{"formula": "matlockite PbFCl", "sg": "P4/nmm", "xc": "GW (G0W0 from PBE)", "computed E_gap [eV]": 5.13, "measured": "band gap = 5.2 eV (single crystal, reflection spectroscopy)"}
{"formula": "SnS2", "sg": "P42/mnm", "xc": "SCAN", "V/N [Å3/atom]": 23.4}
{"formula": "Al2 N1 P1", "sg": "P-4m2", "xc": "DFT-PBEsol", "elastic stiffness c33 [GPa]": 159.4, "elastic stiffness c44 [GPa]": 84.05, "Poisson's ratio νH in the Hill approximation": 0.296, "empirically predicted hardness HV [GPa]": 8.858, "vL (polycrystal) [km/s]": 8.536, "aggregate shear-wave velocity VS [km/s]": 4.591}
{"formula": "barium hafnium rhenium oxide Ba2HfReO6", "sg": "P4/mmm", "xc": "DFT-PBE", "V/N [Å3/atom]": 14.1}
{"formula": "WMo3N4", "sg": "P3m1", "case": "+0.8% biaxial strain in the (0001) plane", "xc": "DFT (LDA)", "length of lattice vector a [angstrom]": 2.841, "c lattice constant [angstrom]": 22.44, "D_calc [g cm⁻³]": 11.17, "mean nearest-neighbour distance [angstrom]": 2.139, "shortest center-to-vertex distance in the W coordination polyhedron [angstrom]": 2.115, "longest W bond length in the first coordination shell [angstrom]": 2.185}
{"formula": "titanium hafnium niobium oxide TiHf2NbO8", "sg": "Cmmm", "case": "+0.8% biaxial strain in the (001) plane", "xc": "DFT-PBEsol", "largest local magnetic moment (spin contribution) [μB]": 0.435, "strain energy [meV atom⁻¹]": 1.496, "mean biaxial stress (tension positive) [GPa]": 2.886}
{"formula": "Ge1 Mg2 O6 Sn1", "sg": "R3", "case": "+1% uniaxial strain along [11-20]", "xc": "DFT-PBE", "computed Eg^dir [eV]": 3.109}
{"formula": "lithium antimonide LiSb", "sg": "P4/mmm", "xc": "WC", "computed E_gap [eV]": 0.00}
{"formula": "C1 Hf2 N2 Zr1", "sg": "I4/mmm", "xc": "MACE-MPA-0 (machine-learned potential)", "E_f [eV per atom]": -1.58}
{"formula": "Mn-Co-Ni compound Mn2CoNi", "sg": "P2/m", "case": "-2.4% biaxial strain in the (001) plane", "xc": "MEAM (force field)", "strain energy [meV atom⁻¹]": 13.93, "mean biaxial stress (tension positive) [GPa]": -8.495}
{"formula": "indium gallium nitride InGaN2", "sg": "Pmn2_1", "case": "+1% uniaxial strain along [010]", "xc": "MACE-MPA-0 (machine-learned potential)", "strain energy [meV atom⁻¹]": 0.820, "uniaxial stress (+ tensile, − compressive) [GPa]": 1.932}
{"formula": "Zr5AgSb3", "sg": "P63/mcm", "case": "+1.6% uniaxial strain along [11-20]", "xc": "PET-OMat-S (machine-learned potential)", "V/N [Å3/atom]": 21.8}
{"formula": "lead cadmium tin telluride Pb3CdSn2Te6", "sg": "Amm2", "case": "-1% biaxial strain in the (100) plane", "xc": "DFT-PBE", "computed E_gap [eV]": 0.00}
{"formula": "orthorhombic SnSe", "sg": "Pnma", "case": "-0.8% biaxial strain in the (100) plane", "xc": "PBE0@PBE", "computed E_gap [eV]": 1.51, "measured": "unstrained SnSe (Pnma): band gap = 0.9 eV (approximate)"}
{"formula": "H4 Mg1 O4 Zn1", "sg": "C2/m", "case": "+1.5% uniaxial strain along [010]", "xc": "PBE+D3(BJ)", "V/N [Å3/atom]": 8.1}
{"formula": "Ba2TiSnO6", "sg": "P4/mmm", "case": "-1.5% biaxial strain in the (001) plane", "xc": "DFT (LDA)", "V/N [Å3/atom]": 12.8}
{"formula": "strontium hafnium ruthenium oxide Sr2HfRuO6", "sg": "I4/m", "case": "+2.4% uniaxial strain along [110], other dimensions held", "xc": "DFT-PBE", "mean nearest-neighbour distance [angstrom]": 2.151, "shortest center-to-vertex distance in the O coordination polyhedron [angstrom]": 1.997, "longest O bond length in the first coordination shell [angstrom]": 2.107}
{"formula": "gallium aluminum nitride GaAlN2", "sg": "P3m1", "case": "-0.5% biaxial strain in the (0001) plane", "xc": "DFT-PBE", "me* [m_e]": 0.25}
{"formula": "Cr-Ga compound CrGa4", "sg": "C2/m", "case": "-2% biaxial strain in the (001) plane", "xc": "DFT (LDA)", "average DOS within approximately ±0.4 eV of the Fermi level [states/eV per atom]": 0.490, "largest local magnetic moment (spin contribution) [μB]": 2.753}
{"formula": "cadmium mercury zinc sulfide CdHgZn2S4", "sg": "P3m1", "case": "-1% biaxial strain in the (10-10) plane", "xc": "AM05", "computed E_gap [eV]": 0.81}
{"formula": "La3AlO6", "sg": "P3m1", "xc": "DFT-PBEsol", "D_calc [g cm⁻³]": 6.245, "mean nearest-neighbour distance [angstrom]": 2.239, "length of lattice vector a [angstrom]": 3.780, "c lattice constant [angstrom]": 11.60, "⟨d⟩ from the Al site to its 4 NNs [angstrom]": 2.090}
{"formula": "hcp Ag", "case": "+1% uniaxial strain along [0001], other dimensions held", "xc": "SCC-DFTB (tight binding)", "remark": "without LO-TO splitting", "top zone-centre optical mode [cm⁻¹]": 106}
{"formula": "zinc-blende AlP", "sg": "F-43m", "case": "+1.2% uniaxial strain along [110]", "xc": "GFN1-xTB (tight binding)", "remark": "without LO-TO splitting", "top zone-centre optical mode [cm⁻¹]": 368, "measured": "unstrained AlP (F-43m): zone-centre TO phonon = 13.2 THz"}
{"formula": "VHfS4", "sg": "C2/m", "xc": "DFT-PBE", "remark": "doubtful: it includes the strain energy of another functional's geometry", "E_f [eV per atom]": -1.22}